Calculated properties

Formula, Space group, System, Method, Remark, Result, experimental value
Ba2AlTaO6, #123, "+2% biaxial strain in the (001) plane, other dimensions held", DFT-PBEsol, -, "energy relative to the unstrained cell 12.78 meV/atom; mean in-plane stress, positive in tension 7.888 GPa", -
CaMgOS, #160, -, LAK, -, calculated smallest direct gap 3.170 eV, -
C15 ZrZn2, -, at 5 GPa, optB88-vdW, -, density of states within about 0.2 eV of the Fermi level 1.245 states/eV per atom, -
GaAl2N3, #186, -, DFT-PBEsol, -, lattice constant a 3.135 Å; lattice constant c 15.18 Å; density 4.260 g/cm³; mean distance to the nearest neighbour 1.905 Å, -
CrTaNb2N4, #166, on the lattice of TiTaNb2N4, DFT-PBEsol, -, mean distance to the nearest neighbour 2.151 Å; mean distance from the Cr site to its 6 nearest neighbours 2.090 Å, -
cubic perovskite RbMgF3, Pm-3m, -, PET-OMAD-S (machine-learned potential), -, volume 13.4 Å³/atom, -
TaSiC2, #186, -, DFT-PBE, -, density of states within about 0.2 eV of the Fermi level 0.345 states/eV per atom, -
wurtzite CdTe, #186, -, DFT-PBEsol, -, mean electron effective mass 0.05 m_e, CdTe (F-43m): electron mass = 0.11 m_e (density-of-states)
6H-CdI2, #164, "+3% biaxial strain in the (0001) plane, other dimensions held", PET-OMAD-S+D3(BJ) (machine-learned potential), -, "energy relative to the unstrained cell 10.52 meV/atom; mean in-plane stress, positive in tension 1.644 GPa", -
Ba2CoCuO6, #164, -, DFT-PBEsol, doubtful, volume 13.2 Å³/atom, -
Ni4MnCu3, #139, -, WC, -, net magnetic moment 0.58 μB/atom, -
Bi4SeS, #164, -, vdW-DF, -, density of states within about 0.4 eV of the Fermi level 0.501 states/eV per atom, -
Cr3PbP, #113, -, r²SCAN+rVV10, doubtful, density of states within about 0.2 eV of the Fermi level 0.464 states/eV per atom; spin polarisation near the Fermi level 45.19 %; largest spin moment on one atom 3.336 μB, -
InGa3P4, #160, -, GFN1-xTB (tight binding), -, volume 23.2 Å³/atom, -
MoSSe, -, sheet, r²SCAN+rVV10, doubtful, electron affinity 4.56 eV, -
Mn6AlGaC2, Fm-3m, -, DFT (LDA), -, net magnetic moment 0.74 μB/atom, -
PtFeF4, I4/mcm, -, DFT-r2SCAN, -, largest spin moment on one atom 3.730 μB, -
α-GeTe, -, -, DFT (LDA), -, elastic constant C33 63.05 GPa; elastic constant C44 43.21 GPa; Poisson's ratio (Hill average) 0.209; longitudinal speed of sound in a polycrystal 3.858 km/s; transverse speed of sound in a polycrystal 2.341 km/s; elastic Debye temperature 259.7 K, "Poisson's ratio = 0.27 (resonant ultrasound spectroscopy at room temperature), longitudinal speed of sound = 3.384 km/s (rhombohedral, ceramic, 300 K, ultrasonic flaw detector), transverse speed of sound = 1.959 km/s (rhombohedral, ceramic, 300 K, ultrasonic flaw detector), Debye temperature = 166 K (calorimetric, low-temperature limit)"
LaYAl2O6, R32, -1.2% biaxial strain in the (0001) plane, DFT-PBEsol, -, "hole mass (harmonic mean over directions) 1.642 m_e; energy relative to the unstrained cell 4.769 meV/atom; mean in-plane stress, positive in tension -5.846 GPa", -
CdMgSSe, #156, -, DFT-PBE, -, calculated band gap 1.37 eV, -
rock-salt SnSe, Fm-3m, -, DFT-r2SCAN, -, shear modulus (Hill average) 32.31 GPa; Young's modulus (Hill average) 80.84 GPa; elastic constant C11 138.5 GPa; elastic constant C12 11.97 GPa; elastic constant C44 19.87 GPa; Poisson's ratio (Hill average) 0.251, "SnSe (Pnma): shear modulus = 9.7 GPa (ultrasonic pulse echo), Young's modulus = 26.4 GPa (ultrasonic pulse echo), Poisson's ratio = 0.37 (ultrasonic pulse echo)"
galena (PbS), Fm-3m, "+3.6% uniaxial strain along [111], other dimensions held", DFT-PBE, -, "energy relative to the unstrained cell 8.311 meV/atom; uniaxial stress, positive in tension 2.761 GPa", -
NbCoCu, Imma, -1.6% biaxial strain in the (001) plane, DFT (LDA), -, net magnetic moment 0.00 μB/atom, -
phenacite-type Ge3N4, -, "+3% biaxial strain in the (0001) plane, other dimensions held", DFT-PBEsol, doubtful, hole mass (harmonic mean over directions) 2.954 m_e, -